{"compound": "Hf₃Sb₂S₃", "space_group": "P6̄2m, no. 189", "method": "MACE-MPA-0 (machine-learned potential)", "volume [Å³/atom]": 22}
{"compound": "nickel disilicide", "space_group": "Fm3̄m, no. 225", "method": "DFT (PBE)", "volume [Å³/atom]": 13, "experiment": "volume 13.17 Å³/atom (diffraction)"}